[PBEsol+D3] rock-salt MgS (No. 225): atomic volume = 17.4 Å³/atom; vs measured: volume 17.61 Å³/atom (diffraction)
[DFT (PBEsol)] akimotoite (MgSiO₃): atomic volume = 8.8 Å³/atom; vs measured: volume 8.75 Å³/atom (diffraction)
[PET-OMAD-S (machine-learned potential)] zinc indium gallium selenide (ZnInGaSe₄) (No. 82): atomic volume = 24.8 Å³/atom
[MACE-MPA-0 (machine-learned potential)] HfSiC₂ (No. 160), biaxial ε∥ = +1%, (0001) plane: atomic volume = 13.6 Å³/atom
[PET-OMAD-S (machine-learned potential)] lithium silver chloride (Li₃AgCl₄) (No. 221): atomic volume = 18.0 Å³/atom
[rSCAN] intermetallic VZn₃ (No. 221): atomic volume = 13.5 Å³/atom; vs measured: volume 14.24 Å³/atom (diffraction)
[r2SCAN meta-GGA] hexagonal TaB₂, P = 2 GPa: atomic volume = 9.1 Å³/atom; vs measured: TaB2 (P6/mmm) at ambient pressure: volume 8.90 Å³/atom (diffraction)
[DFT-LDA] 2H-SnS₂ (No. 164), P = 3 GPa: atomic volume = 20.4 Å³/atom
[RPBE] ordered Mg₀.₅Cd₀.₅S (No. 156), -1.5% uniaxial strain parallel to [0001]: atomic volume = 25.5 Å³/atom
[DFT (PBEsol)] gallium germanide (Ga₂Ge) (No. 140): atomic volume = 18.9 Å³/atom
[DFT (PBE)] mercury telluride (HgTe) (No. 216): atomic volume = 36.9 Å³/atom; vs measured: volume 33.70 Å³/atom (diffraction)
[SevenNet-l3i5 (machine-learned potential)] alpha-Ti (No. 194), biaxial ε∥ = -1.6%, (0001) plane: atomic volume = 17.2 Å³/atom; vs measured: unstrained Ti (P63/mmc): volume 17.66 Å³/atom (diffraction)
[r2SCAN meta-GGA] AlB2-type HfB2 (P6/mmm), at 7.5 GPa: atomic volume = 9.6 Å³/atom; vs measured: HfB2 (P6/mmm) at ambient pressure: volume 9.90 Å³/atom (diffraction)
[PET-OMAD-S (machine-learned potential)] RuO2 (P42/mnm): atomic volume = 10.3 Å³/atom; vs measured: volume 10.46 Å³/atom (diffraction)
[DFT-LDA] PbF2 (Fm-3m), at 5 GPa: atomic volume = 15.3 Å³/atom; vs measured: PbF2 (Fm-3m) at ambient pressure: volume 17.46 Å³/atom (diffraction)
[PBE+D3(BJ)] wurtzite BN: atomic volume = 5.9 Å³/atom; vs measured: BN (F-43m): volume 5.91 Å³/atom (diffraction)
[DFT-LDA] hcp Mg (P63/mmc): atomic volume = 21.5 Å³/atom; vs measured: volume 23.79 Å³/atom (diffraction)
[PET-OMAD-S (machine-learned potential)] ordered SrTe₀.₅S₀.₅ (No. 123): atomic volume = 31.6 Å³/atom
[PET-OMat-S (machine-learned potential)] B20 PtAl (P213), at 1.5 GPa: atomic volume = 14.7 Å³/atom
[PET-OMat-S (machine-learned potential)] zinc-blende ZnSe (F-43m), at 2 GPa: atomic volume = 22.9 Å³/atom; vs measured: ZnSe (F-43m) at ambient pressure: volume 22.76 Å³/atom (diffraction)
[DFT (PBEsol)] CaCN₂ (No. 166), +4.5% uniaxial strain parallel to [0001]: atomic volume = 14.4 Å³/atom; vs measured: unstrained CaCN2 (R-3m): volume 14.54 Å³/atom (diffraction)
[r2SCAN meta-GGA] D022 Al₃Ti (No. 139): atomic volume = 15.6 Å³/atom
[r2SCAN meta-GGA] AlB2-type YB2 (P6/mmm), at 3 GPa: atomic volume = 11.9 Å³/atom; vs measured: YB2 (P6/mmm) at ambient pressure: volume 12.12 Å³/atom (diffraction)
[DFT (PBE)] zinc-blende BeSe (F-43m), at 6 GPa: atomic volume = 16.2 Å³/atom